First-principles data

- Pb3SeO4I2 (Amm2): SevenNet-0 (machine-learned potential) incompressibility 25 GPa
- InAlBAs3 (Pmn21): r2SCAN+D3(BJ)-ATM formation energy per atom -0.19 eV per atom
- CsRbLa2O4 (P-6m2), (0001) in-plane biaxial strain of +1.5%: revM11 calculated VBM–CBM gap 9.61 eV
- CaPd3Au2 (P6/mmm): PBEsol (remark: without LO-TO splitting) highest Γ-point phonon frequency 262 cm⁻¹
- β-Ge3N4 (P63/m), at 15 GPa: r2SCAN minimum optical phonon frequency ω_min at the Γ point (imaginary modes negative) 101.1 cm⁻¹, average high-frequency dielectric constant 4.571, mean long-wavelength refractive index 2.138, Δn (ne − no) 0.034 [expt.: Ge3N4 (Fd-3m) at ambient pressure: refractive index 2.4 (Brillouin scattering combined with laser ultrasonics)]
- ZnI2 (P-3m1), cell parameters taken from ZnAt2: BEEF-vdW minimum optical phonon frequency ω_min at the Γ point (imaginary modes negative) -38.47 cm⁻¹
- ordered GaAs0.8Sb0.2 (R3m), cell parameters taken from In5As4Sb: PBEsol (remark: without LO-TO splitting) highest Γ-point phonon frequency 197 cm⁻¹
- YCuOTe (P4/nmm), cell parameters taken from LaCuOTe: HSE06 calculated minimum direct energy gap 2.139 eV
- Ti6Cd2Cu (Fmmm), +2.25% [010] uniaxial strain, lateral dimensions fixed: PBEsol (remark: without LO-TO splitting) highest Γ-point phonon frequency 271 cm⁻¹
- PdNiO2 (R-3m), (0001) in-plane biaxial strain of +0.5%: MACE-MPA-0 (machine-learned potential) (remark: without LO-TO splitting) highest Γ-point phonon frequency 524 cm⁻¹
- Ga2Al2PAs3 (Amm2): PBEsol (remark: without LO-TO splitting) highest Γ-point phonon frequency 407 cm⁻¹
- chalcopyrite CdSnP2 (I-42d), [001], [100] shear strain component = +2.25%: r2SCAN minimum optical phonon frequency ω_min at the Γ point (imaginary modes negative) 59.67 cm⁻¹
- 4H-ZnS (P63mc), +3.6% biaxial strain in the (0001) plane: HSE06 calculated minimum direct energy gap 3.129 eV [expt.: unstrained ZnS (4H, P63mc): band gap 3.85 eV]
- MnHgS2 (P3m1), cell parameters taken from CdHgS2: r2SCAN net magnetization 1.25 Bohr magnetons per atom
- InRh2Si (P4/mmm): HSE12s electronic DOS in a window of about ±0.2 eV centered on the Fermi energy 0.217 states/eV per atom, ⟨vF⟩ 7.616 10⁵ m/s
- Ca3PdAs4 (Immm): PBEsol formation energy per atom -0.89 eV per atom